First-principles data

formula  space group  case  method  remark  calculated lowest direct bandgap [eV]  experiment
SbO2  Pna21  -  r²SCAN0  -  4.58  band gap 3.26 eV (powder, UV-vis absorption at room temperature)
olivine-type lithium nickel phosphate  -  -  vdW-DF3-opt2  -  1.38  optical gap 5.1 eV (powder, main absorption edge in diffuse reflectance)
Rb5Li6B11O22  C2  on the r2SCAN structure  DD-RSH-CAM with spin-orbit coupling  -  9.15  -
Na3VB6O13  P212121  -  HSEsol  -  5.38  -
CsErZnTe3  Cmcm  on the r2SCAN+rVV10 structure  DD-RSH-CAM  4f levels left out  2.50  band gap 2.12 eV (orthorhombic, approximate)
K2CuGa3Se6  C2/c  -  hybrid DFT (HSE06)  -  2.30  -
Ba2BiFeS5  Pnma  -  B3LYP  -  2.70  band gap 1.28 eV (orthorhombic Pnma, powder, UV-vis-NIR absorption)
BaSn2S5  Pccn  -  DFT-PBE  -  1.61  -
pyrope garnet Mg3Al2Si3O12  -  on the r2SCAN structure  an optimally tuned hybrid  -  8.92  band gap 8.7 eV (pyrope, 300 K, normal-incidence specular reflectance)
SrMg3SiN4  I41/a  on the r2SCAN structure  evGW0  -  4.84  -
CsPbI2Br  Pnma  -  LAK  -  2.49  -
KAg2SbS3  P-1  on the r2SCAN structure  DD-r²SCANH with spin-orbit coupling  -  2.98  -
chalcopyrite LiInTe2  I-42d  on the r2SCAN+rVV10 structure  hybrid DFT (HSE06)  -  2.32  band gap 1.46 eV (chalcopyrite)
cubic Y2O3  Ia-3  -  DFT (r2SCAN)  -  4.71  band gap 5.6 eV (approximate value)
CsCl-type thallium bromide  Pm-3m  -  r²SCANh  -  2.80  smallest direct gap 3.02 eV (CsCl structure, 4.2 K, X6+ to X6-)
PbVO3Cl  Pnma  on the r2SCAN+rVV10 structure  DD-RSH-CAM with spin-orbit coupling  -  4.11  band gap 2.25 eV (powder, diffuse reflectance)
monazite-type lanthanum vanadate  -  on the r2SCAN structure  PBE0  -  6.03  -
Ba2V2Te2O11  P21/m  on the r2SCAN structure  r²SCAN0  -  5.59  -
fluorite cadmium fluoride  -  -  BEEF-vdW  -  3.70  smallest direct gap 8.4 eV
chalcopyrite CdSiAs2  I-42d  on the r2SCAN structure  LC-ωPBE  -  5.82  band gap 1.6 eV
Tl2TeI6  P21/c  on the r2SCAN+rVV10 structure  evGW0  -  2.70  optical gap 1.47 eV (optical)
CaZn2P2  P-3m1  -  RPBE  -  1.00  -
zircon lutetium orthovanadate  -  on the r2SCAN structure  PBEsol-1/2  -  4.13  band gap 3.87 eV (luminescence excitation spectra)
stannite-type copper zinc germanium selenide  -  on the r2SCAN structure  mBJ  -  0.46  Cu2ZnGeSe4 (I-4): band gap 1.38 eV (powder, diffuse reflectance)
Tb4GaSbS9  Aea2  on the r2SCAN structure  an optimally tuned hybrid  4f levels left out  3.51  band gap 2.44 eV (orthorhombic)
hexagonal LaBr3  P63/m  -  r²SCAN0  -  5.67  band gap 5.9 eV
celestine (strontium sulfate)  -  -  DFT (LDA)  -  6.39  -
La4InSbS9  P41212  on the r2SCAN structure  r²SCAN0  -  4.15  optical gap 2.07 eV
Hg7InS6Cl5  P-1  on the r2SCAN+rVV10 structure  DD-RSH-CAM with spin-orbit coupling  -  3.12  -
Ba4Ge3S9Cl2  P63  on the r2SCAN+rVV10 structure  LC-ωPBE  -  8.94  band gap 2.91 eV (hexagonal)
bismuth tungstate  Pca21  -  HSEsol  -  3.25  -
alpha-niobium dioxide  I41/a  -  vdW-DF-cx  -  0.56  -